Simulation summary

| formula | space group | case | theory | remark | result | measured |
|---|---|---|---|---|---|---|
| NaLuTe<sub>2</sub> | #166 | - | r2SCAN meta-GGA | - | mean electron effective mass 0.44 m_e | - |
| InGa3P2Sb2 | I-4m2 | - | DFT (PBEsol) | - | volume 25.6 Å³/atom | - |
| BeZnSe<sub>2</sub> | #6 | - | MACE-MPA-0 (machine-learned potential) | - | energy relative to the Cm order 6.370 meV/atom | - |
| Cs<sub>2</sub>MnCl<sub>5</sub>Br | #107 | spins 120° spiral | HSE12s | - | net magnetic moment 0.00 μB/atom | - |
| In<sub>4</sub>NPSb<sub>2</sub> | #160 | +3% biaxial strain in the (0001) plane | DFT (PBEsol) | - | volume 28.1 Å³/atom | - |
| ordered Cs<sub>0.75</sub>K<sub>0.25</sub>O<sub>2</sub> | #5 | - | DFT (PBEsol) | - | lowest optical phonon at the zone centre (negative if imaginary) 50.98 cm⁻¹ | - |
| GdCuO<sub>2</sub> | #166 | - | PBEsol+U+SOC | - | largest spin moment on one atom 6.803 μB; largest orbital moment on one atom, in size 0.009 μB | - |
| Al<sub>6</sub>Si<sub>5</sub> | #167 | +1% uniaxial strain along [0001] | DFT-LDA | - | mean electron effective mass 0.23 m_e | - |
| Pb<sub>3</sub>HgS<sub>4</sub> | #123 | - | r2SCAN meta-GGA | - | density of states within about 0.2 eV of the Fermi level 0.060 states/eV per atom | - |
| Pd<sub>6</sub>AuCu<sub>2</sub>Sn<sub>3</sub> | #47 | - | r2SCAN meta-GGA | - | lattice constant a 3.871 Å; lattice constant b 4.048 Å; lattice constant c 12.14 Å; density 11.51 g/cm³; mean distance to the nearest neighbour 2.768 Å; shortest distance from Cu to its first shell of neighbours 2.755 Å | - |
| MgGa<sub>2</sub>Te<sub>4</sub> | #97 | - | BEEF-vdW | - | density of states within about 0.2 eV of the Fermi level 0.111 states/eV per atom | - |
| Ni<sub>2</sub>P | #140 | - | AM05 | - | density of states within about 0.4 eV of the Fermi level 0.598 states/eV per atom | - |
| MoN | #62 | - | r2SCAN meta-GGA | - | density of states within about 0.2 eV of the Fermi level 0.360 states/eV per atom; shear modulus (Hill average) 222.2 GPa; Young's modulus (Hill average) 549.3 GPa; energy relative to the P63/mmc structure -13.58 meV/atom; Poisson's ratio (Hill average) 0.236; longitudinal speed of sound in a polycrystal 8.438 km/s | MoN (P63mc): shear modulus 190 GPa (ultrasonic sound velocities) |
| VAg<sub>8</sub> | #139 | - | TASK | - | calculated band gap 0.00 eV | - |
| TlMgSbBr<sub>6</sub> | #149 | at 2 GPa | DFT (PBEsol) | - | volume 30.8 Å³/atom | - |
| HfCoSi | #62 | -1% biaxial strain in the (010) plane | MACE-MPA-0 (machine-learned potential) | - | volume 14.4 Å³/atom | - |
| AlRuNi2C | P4/mmm | - | HSE06 hybrid DFT | without LO-TO splitting | highest zone-center phonon frequency 616 cm-1 | - |
| ordered Ba<sub>0.5</sub>Sr<sub>0.5</sub>HgSb | #164 | - | r2SCAN meta-GGA | - | density 7.464 g/cm³; mean distance to the nearest neighbour 3.201 Å; lattice constant a 5.200 Å; lattice constant c 8.261 Å; mean distance from the Hg site to its 3 nearest neighbours 3.038 Å | - |
| ScHfAu<sub>4</sub>Si<sub>2</sub> | #38 | -1.6% biaxial strain in the (001) plane | SevenNet-l3i5 (machine-learned potential) | - | energy relative to the unstrained cell 4.265 meV/atom; mean in-plane stress, positive in tension -2.403 GPa | - |
| In<sub>6</sub>IrTeSe | #190 | - | PET-MAD-S 1.6 (machine-learned potential) | - | lowest optical phonon at the zone centre (negative if imaginary) 30.18 cm⁻¹ | - |
| In<sub>5</sub>GaSb<sub>5</sub>As | #156 | +1.5% biaxial strain in the (0001) plane, other dimensions held | r2SCAN meta-GGA | - | calculated band gap 0.00 eV | - |
| Sr<sub>3</sub>Ge<sub>2</sub>O<sub>7</sub> | #139 | - | DFT (PBEsol) | - | volume 12.1 Å³/atom | - |
| ZrCrP | #62 | - | MACE-MPA-0 (machine-learned potential) | - | formation energy -0.91 eV/atom | - |
| KAg<sub>2</sub>AsO<sub>4</sub> | #23 | - | DFT (PBEsol) | without LO-TO splitting | highest zone-center phonon frequency 736 cm-1 | - |